1. niobium iodide NbI5 (P-1): rVV10 volume 39 Å³ per atom [experimental value: volume = 37.95 Å³/atom (diffraction)]
2. InVO4-III: DFT-LDA volume 13 Å³ per atom [experimental value: volume = 13.53 Å³/atom (diffraction)]